Calculated properties

compound; symmetry; case; method; remark; result; measured
Cr7Al; No. 139; -; PBEsol; without LO-TO splitting; ω_max(Γ) 409 cm^-1; -
Y2Os2CGe2; No. 12; -; MACE-MPA-0 (machine-learned potential); -; mean atomic volume 17.7 Å³ per atom; -
YWN3; No. 15; at 7.5 GPa; DD-r²SCANH; -; calculated min. direct gap 3.697 eV; -
CaCoCu4O6; No. 25; -; PET-OMat-S (machine-learned potential); -; bulk elastic modulus 84 GPa; -
CoNi2Cu3Sn6; No. 156; -; r2SCAN; -; ΔEf -0.05 eV/atom; -
PbMg2S3; No. 156; -; HSE06; -; mean atomic volume 26.3 Å³ per atom; -
PbSrPBr; R3m; -; rev-vdW-DF2; -; "harmonic average of the effective mass of holes over crystal directions 0.733 m_0; median photon energy hν for optical transitions 4.006 eV"; -
Sr2CoB2O6; No. 12; -; vdW-DF; -; calculated bandgap energy 0.40 eV; band gap 3.5 eV (powder, UV-vis diffuse reflectance)
Ga2Se3S2; No. 8; -; RS-DDH; -; calculated min. direct gap 2.763 eV; -
V6WRu; P4/mmm; -; HSE06; -; average DOS within approximately ±0.2 eV of the Fermi level 0.679 states/eV per atom; -
Ag2ZnSiSe2Te2; No. 5; uniaxially strained by +2% along [100]; MS0; -; calculated bandgap energy 0.64 eV; -
Ti2CrGa2; No. 127; -; PET-OMat-S (machine-learned potential); -; "stiffness matrix element C11 141.6 GPa; stiffness matrix element C12 141.6 GPa; stiffness matrix element C13 88.54 GPa; stiffness matrix element C33 181.9 GPa; stiffness matrix element C44 110.1 GPa"; -
Mg2C3; Pnnm; at 12 GPa; HSE06; -; "strong-absorption edge at α = 10 × 10⁴ cm⁻¹ 3.939 eV; spectral reflectance at 589 nm 17.64 %; refractive index at a wavelength of 589 nm 2.448; imaginary refractive index (589 nm) 0.000; refractive index at a wavelength of 193 nm 1.781; imaginary refractive index (193 nm) 1.673"; -
BaCuSO; No. 47; uniaxially strained by -1.5% along [001]; r2SCAN; -; mean atomic volume 20.1 Å³ per atom; -
Y2CoCuO6; No. 148; -; PBEsol; -; mean atomic volume 10.4 Å³ per atom; -
AlAs2GaN4; No. 82; at the lattice parameters of AlIn2GaN4; PBEsol; -; average DOS within approximately ±0.2 eV of the Fermi level 0.251 states/eV per atom; -
InNi3Sn3; No. 8; -; v2-sregTM; -; average DOS within approximately ±0.2 eV of the Fermi level 0.468 states/eV per atom; -
CaVNO2; No. 140; -; HSE06; doubtful; calculated bandgap energy 0.38 eV; -
cobalt(III) selenide; No. 11; -; r2SCAN; -; ΔEf -0.32 eV/atom; -
chalcopyrite zinc tin antimonide; -; -; HSE06; -; mean atomic volume 31.7 Å³ per atom; -
Hf3Ti3Ni4Zn2; No. 107; ordered, space group I4mm, 78% unlike pairs; OFR2; doubtful: it includes the strain energy of another functional's geometry; relative energy taking the I4/mmm atomic ordering with 100% unlike-species pairs as zero 2.643 meV per atom; -
Ga2F3; C2/m; -; AM05; -; ΔEf -1.92 eV/atom; -
GdPd2Si2; No. 139; uniaxially strained by -1.5% along [001]; HSE06; -; magnetic moment per atom 1.41 μ_B/atom; -
Sb2Te3; R-3m; -; r²SCAN-L; -; calculated bandgap energy 0.00 eV; Sb2Te3 (rhombohedral, R-3m): band gap 0.3 eV
cadmium diarsenide; No. 98; under biaxial strain of -1.6% in the (100) plane; HSEsol; -; calculated bandgap energy 0.88 eV; unstrained CdAs2 (I4122): band gap 1.0 eV (298 K)
Ba2Cu2Cr2TeS5; No. 6; -; HSE06; -; ΔEf -1.20 eV/atom; -
benzonitrile; No. 7; -; HSE06+D3; -; "calculated min. direct gap 4.650 eV; harmonic average of the effective mass of holes over crystal directions 5.788 m_0"; -
FeRh3Al2; P4/mmm; -; vdW-DF-cx+SOC; -; "average DOS within approximately ±0.2 eV of the Fermi level 0.519 states/eV per atom; maximum spin magnetic moment on a single atom 3.089 μB; max. abs. orbital moment on a single atom 0.050 μB"; -
PbGe3SSe3; No. 8; -; PET-OMat-S (machine-learned potential); -; ΔEf -0.29 eV/atom; -
Ti2V2Si4As3P; No. 107; -; r²SCAN+SOC; -; average DOS within approximately ±0.4 eV of the Fermi level 0.339 states/eV per atom; -
Ti6CrSb2; Amm2; at 3 GPa; r2SCAN; doubtful: the average over energy may be far from the value at the Fermi level itself, and can even change the other way; average DOS within approximately ±0.2 eV of the Fermi level 0.993 states/eV per atom; -
C2H18CdN2O12S2; No. 2; at 1.5 GPa; LDA; -; conduction-band effective mass 1.06 m_0; -